Computed values

formula  space group  observed  functional  calculated band gap [eV]
monoclinic copper cadmium bromide CuCdBr4  #14  -  HSE06  2.09
rhombohedral cesium potassium aluminum fluoride Cs2KAl3F12  #166  -  HSE06  9.41
monoclinic strontium molybdenum fluoride SrMoF6  #12  -  HSE06  2.28
LaPd5Ga7  Imm2  -  r2SCAN  0.00
hexagonal RbCmS2  #194  -  HSE06  3.12
monoclinic calcium copper nitride Ca8CuN2  #12  -  r2SCAN  0.00
tetragonal BeGeN2  #122  BeGeN2 (Pmc21): band gap = 4.9 eV (powder, diffuse reflectance)  HSE06  4.46
orthorhombic strontium titanium molybdenum oxide Sr5Ti4MoO15  #65  -  r2SCAN+U  0.00
orthorhombic Cs3TaTe2S2  #42  -  HSE06  2.72
tetragonal calcium rhodium hydride Ca2RhH5  #107  -  r2SCAN  0.88
orthorhombic barium chromate(VI) (BaCrO4)  #63  BaCrO4 (Pnma): band gap = 2.63 eV (powder, UV-visible diffuse reflectance)  HSE06  4.07
C8H5FO4  P21/m  -  HSE06  4.10